Calculated properties

compound  space group  case  experiment  theory  remark  result
BaCaF4  P4/mmm  +1% biaxial strain in the (001) plane  -  MACE-MPA-0 (machine-learned potential)  -  volume 18 Å³/atom
Pb₃S₂Se  P3̄m1  -  -  MACE-MPA-0 (machine-learned potential)  -  lowest optical phonon at the zone centre (negative if imaginary) 27.18 cm⁻¹
ordered SnS₁.₈Se₀.₂  -  freestanding sheet  -  GGA-PBEsol  -  lattice constant a 3.663 Å; lattice constant b 31.68 Å; mean distance to the nearest neighbour 2.575 Å; height between the outermost atoms 3.205 Å; shortest distance from Se to its first shell of neighbours 2.679 Å; longest distance from Se to its first shell of neighbours 2.693 Å
In₇N₂P₃As₂  Cm  -1.5% isotropic strain within the (010) plane  -  GGA-PBEsol  -  longest distance from As to its first shell of neighbours 2.614 Å; strain normal to the (010) plane 1.214 %
Nb₆AlSb (niobium aluminum antimonide)  Pm3̄  -  -  PET-OMAD-S (machine-learned potential)  -  volume 18 Å³/atom
BiSbTe₃  R3m  [11̄00] axis strained uniaxially by +2.25%  -  PBE+D3(BJ)  -  energy relative to the unstrained cell 2.425 meV/atom; uniaxial stress, positive in tension 1.106 GPa
Co2RuSi  Fm-3m  -  -  GGA-PBEsol  doubtful  density of states within about 0.2 eV of the Fermi level 1.269 states/eV per atom
ordered Ge₁.₅Si₁.₅N₄  Cc  under 10 GPa  -  GGA-PBE  -  electron effective mass 0.41 m_e
AlBAs₂  P6̄m2  -  -  PBE+D3(BJ)  -  density 4.385 g/cm³; mean distance to the nearest neighbour 2.182 Å; lattice constant a 3.442 Å; mean distance from the As site to its 3 nearest neighbours 2.241 Å
ordered InP₀.₅As₀.₅  P4̄m2  under 0.5 GPa  -  GGA-PBEsol  -  change in volume -0.767 %
IrNiSi₂ (iridium nickel silicide)  P4mm  -  -  PET-OMat-S (machine-learned potential)  -  lowest optical phonon at the zone centre (negative if imaginary) 130.6 cm⁻¹
barium dihydride (BaH₂)  Fm3̄m  same cell size and shape as SrH₂  -  r²SCAN  -  mean distance to the nearest neighbour 2.537 Å; mean distance from the Ba site to its 8 nearest neighbours 2.537 Å
C14 Mn₂Zr  -  -  -  MACE-MPA-0 (machine-learned potential)  -  volume 15 Å³/atom
alpha-B  R-3m  +1.5% uniaxial strain along [1-100], other dimensions held  -  GGA-PBEsol  -  energy relative to the unstrained cell 1.769 meV/atom; uniaxial stress, positive in tension 6.809 GPa
nichromite (nickel(II) chromite)  -  -  volume = 10.24 Å³/atom (302 K, diffraction)  GGA-PBEsol  -  volume 10 Å³/atom
MnCoPdNi intermetallic  Pmm2  +1.5% isotropic strain within the (100) plane  -  GGA-PBEsol  -  density of states within about 0.2 eV of the Fermi level 0.809 states/eV per atom; mean Fermi velocity 2.853 10⁵ m/s; spin polarisation near the Fermi level -41.26 %; largest spin moment on one atom 3.280 μB; energy relative to the unstrained cell 6.420 meV/atom; mean in-plane stress, positive in tension 5.531 GPa
calcium metavanadate (CaV₂O₆)  C2/m  -  -  GGA-PBE  -  calculated band gap 2.7 eV
ordered Mg₀.₅Zn₀.₅O  R3̄m  -  -  mBJ  -  hole mass (harmonic mean over directions) 1.500 m_e
Al2Te3  -  sheet  -  optB88-vdW  -  density of states within about 0.2 eV of the Fermi level 0.232 states/eV per atom
trinickel boride (Ni₃B)  Pnma  [010] axis strained uniaxially by +2.4%  Ni3B (Pnma): a = 5.222, b = 6.617, c = 4.392 Å (293 K, diffraction, on the paper's own axes); unstrained Ni3B (Pnma): density = 8.17 g/cm³ (298 K)  r²SCAN  -  lattice constant a 5.107 Å; lattice constant b 6.714 Å; lattice constant c 4.308 Å; density 8.406 g/cm³; mean distance to the nearest neighbour 2.003 Å; shortest distance from B to its first shell of neighbours 2.001 Å
ordered AlSb₀.₇₅As₀.₂₅  Amm2  -  -  GGA-PBE  -  electron effective mass 0.09 m_e
Al₂Ti₄CN  P3̄m1  -  -  TPSS  -  density of states within about 0.2 eV of the Fermi level 0.436 states/eV per atom
Si6CGe5  P3m1  -  -  PET-MAD-S 1.6 (machine-learned potential)  -  volume 19 Å³/atom
nickel (Ni)  Fm3̄m  -  shear modulus = 78 GPa (fcc), Young's modulus = 200 GPa (annealed), C11 = 248.1 GPa (single crystal, 300 K)  rVV10  -  density of states at the Fermi level 1.727 states/eV per atom; mean Fermi velocity 2.805 10⁵ m/s; spin polarisation near the Fermi level -80.39 %; shear modulus (Hill average) 90.14 GPa; Young's modulus (Hill average) 233.6 GPa; elastic constant C11 265.8 GPa
r-boron nitride  R3m  -  optical gap = 5.95 eV (3-layer polytype, 8 K, micro-photoluminescence)  LDA  -  calculated band gap 3.9 eV
Y₂InN₃ (yttrium indium nitride)  P3̄m1  -  -  LDA  -  calculated band gap 1.2 eV
4H-carborundum  P6₃mc  +2.4% isotropic strain within the (0001) plane  unstrained SiC (R3m): volume = 10.34 Å³/atom (diffraction)  RPBE  -  volume 11 Å³/atom
Pb₂HfRuO₆ (lead hafnium ruthenium oxide)  Fm3̄m  -  -  GGA-PBEsol  -  lattice constant a 8.035 Å; density 10.11 g/cm³; mean distance to the nearest neighbour 2.144 Å
Ba₂LaTaO₆ (barium lanthanum tantalum oxide)  R3̄  +1% isotropic strain within the (0001) plane  -  GGA-PBEsol  -  lattice constant a 6.198 Å; lattice constant c 14.56 Å; density 7.103 g/cm³; mean distance to the nearest neighbour 2.189 Å; shortest distance from Ba to its first shell of neighbours 2.721 Å; longest distance from Ba to its first shell of neighbours 3.157 Å
HgZnSe2  P3m1  +1.6% biaxial strain in the (10-10) plane  -  MACE-MPA-0 (machine-learned potential)  -  energy relative to the unstrained cell 3.228 meV/atom; mean in-plane stress, positive in tension 1.188 GPa
Na2SbNbO6  R-3  -  -  GGA-PBEsol  -  formation energy -2.1 eV/atom
cobalt monosilicide (CoSi)  Fm3̄m  -  -  GGA-PBEsol  -  density of states within about 0.2 eV of the Fermi level 0.717 states/eV per atom; mean Fermi velocity 4.451 10⁵ m/s; energy relative to the P213 structure 761.0 meV/atom